Computed values

Q: What does GGA-PBEsol give for tetragonal ordered Sr0.5Ca0.5S (P4/mmm) (ε_biax = +1.5% in the (001) plane)?
A: The theoretical direct gap E_g,dir is 2.245 eV.

Q: What does MS-B86bl give for cubic ZnCuCoZr (F-43m)?
A: The density of electronic states g(E) within roughly 0.2 eV on either side of the Fermi level is 0.457 states/eV per atom, the ⟨v_F⟩ is 3.825 10⁵ m/s, the DOS spin polarization near E_F is 12.60 % and the largest local spin magnetic moment μ_spin is 1.551 Bohr magnetons.

Experiment gives unstrained RbCO3 (P21/c) a volume of 15.37 Å³/atom (diffraction).
Task: estimate the GGA-PBEsol result for rhombohedral RbCO3 (R-3c) (ε_biax = -2.4% in the (11-20) plane).
Answer: mean atomic volume 19.5 Å3/atom

Q: What does r²SCAN+D3(BJ)-ATM give for rhombohedral Ga3In2P4Sb (R3m) (ε_biax = -1.6% in the (0001) plane)?
A: The mean atomic volume is 23.3 Å3/atom.

Q: What does HSE06 give for trigonal Zn2Cd3MgSe6 (P3m1) (ε_biax = +1.6% in the (11-20) plane) (remark: without LO-TO splitting)?
A: The top zone-centre optical mode is 301 1/cm.

Q: What does evGW0@r²SCAN give for tetragonal Cu2CaSiSe4 (I-42m) (remark: doubtful: the k-mesh, or the interpolation on it, may be too coarse)?
A: The theoretical band gap is 2.09 eV.

Q: What does AM05 give for tetragonal Al2SiS (I-42d)?
A: The electron band mass is 0.34 m₀.

Task: estimate the r²SCAN+SOC result for tetragonal PbGeP2 (I-42d).
Answer: density of electronic states g(E) within roughly 0.2 eV on either side of the Fermi level 0.034 states/eV per atom

Task: estimate the r²SCAN result for hexagonal SrHOI (P63mc).
Answer: lowest zone-center optical phonon frequency (negative if imaginary) 29.60 1/cm, average high-frequency dielectric constant 3.254, long-wavelength refractive index n_∞ averaged over polarisation directions 1.804 and n_e − n_o -0.005

Task: estimate the GGA-PBEsol result for tetragonal ordered MnAl0.75In0.25 (I4/mmm).
Answer: formation energy from the elements -0.06 eV/atom

Q: What does r²SCAN give for tetragonal InLu5 (P4/mmm)?
A: The mean atomic volume is 27.6 Å3/atom.

Task: estimate the vdW-DF3-opt1 result for monoclinic Be2F3I (Cm).
Answer: mean atomic volume 18.7 Å3/atom

Task: estimate the GGA-PBEsol result for cubic NiMn2Cr (Fm-3m) ((001) in-plane biaxial strain of +3.6%, no out-of-plane cell relaxation) (remark: doubtful).
Answer: lowest zone-center optical phonon frequency (negative if imaginary) 193.9 1/cm

Q: What does GGA-PBEsol give for MoSi2-type PdTi2 (ε_biax = -3% in the (100) plane)?
A: The density of electronic states g(E) within roughly 0.2 eV on either side of the Fermi level is 0.726 states/eV per atom, the ⟨v_F⟩ is 3.712 10⁵ m/s, the energy difference ΔE with respect to the unstrained lattice is 20.66 meV/atom and the half-trace of the in-plane stress tensor (compression negative) is -6.638 GPa.

Q: What does TM give for In2Sb (P63/mmc)?
A: The density of electronic states g(E) within roughly 0.4 eV on either side of the Fermi level is 0.364 states/eV per atom.

Q: What does MACE-MPA-0+D3(BJ) (machine-learned potential) give for HgPtCl6 (C2/m) (-3% uniaxial strain along [001]) (remark: without LO-TO splitting)?
A: The top zone-centre optical mode is 337 1/cm.

Q: What does HSE03 give for tetragonal ordered Cd0.5Hg0.5Se (P4/mmm) (remark: doubtful)?
A: The mixing energy relative to CdSe and HgSe in the Fm-3m structure is 2.450 meV/atom.

Q: What does HSE06+D3(BJ) give for trigonal SnHf2S2Se4 (P3m1) (uniaxial strain ε = +2% along [11-20]) (remark: without LO-TO splitting)?
A: The top zone-centre optical mode is 340 1/cm.

Q: What does HSE06 give for orthorhombic InAl2Y6Ag3 (Immm) (constrained to the Mg3Y6Al2In lattice)?
A: The theoretical band gap is 0.00 eV.

Q: What does GGA-PBEsol give for tetragonal Fe8Co (I4/mmm)?
A: The theoretical band gap is 0.00 eV.

Task: estimate the GGA-PBEsol result for AlIn3N2PAs (P1).
Answer: mean atomic volume 18.8 Å3/atom

Task: estimate the SOGGA result for TaPdS2 (R-3m).
Answer: formation energy from the elements -0.77 eV/atom

Task: estimate the HSE06 result for orthorhombic Mo3ZrN2 (Amm2).
Answer: lowest zone-center optical phonon frequency (negative if imaginary) 46.56 1/cm

Task: estimate the r²SCAN result for trigonal Zn5HgMg2Te8 (P3m1).
Answer: lowest zone-center optical phonon frequency (negative if imaginary) 15.38 1/cm

Q: What does PET-MAD-S 1.6 (machine-learned potential) give for rhombohedral ZnCaPH (R-3m)?
A: The formation energy from the elements is -0.83 eV/atom.

Task: estimate the BLYP result for cubic Ni3Mo (Pm-3n) (remark: doubtful: it includes the strain energy of another functional's geometry).
Answer: formation energy from the elements -0.01 eV/atom

Task: estimate the LDA result for hexagonal HfBe5 (P6/mmm).
Answer: formation energy from the elements -0.23 eV/atom

Task: estimate the HSE06 result for hexagonal Ni5Ta (P-62m).
Answer: mean atomic volume 11.5 Å3/atom

Q: What does r²SCAN+D3(BJ) give for monoclinic LuSbI6 (C2)?
A: The length of lattice vector a is 7.453 Å, the b lattice parameter is 12.90 Å, the c-axis lattice parameter is 7.392 Å, the crystal density is 5.241 g/cm3, the nearest-neighbor distance averaged over all atoms is 2.979 Å and the angle between the a and c axes of the conventional cell is 109.4 °.

Q: What does GGA-PBEsol give for orthorhombic CoYLa (Immm) (at 8 GPa)?
A: The mean atomic volume is 21.5 Å3/atom.

Task: estimate the BEEF-vdW result for Rb2MgO2 (Ibam).
Answer: mean atomic volume 20.4 Å3/atom

Q: What does SevenNet-0 (machine-learned potential) give for tetragonal PbZnAg2O4 (I-4)?
A: The mean atomic volume is 16.4 Å3/atom.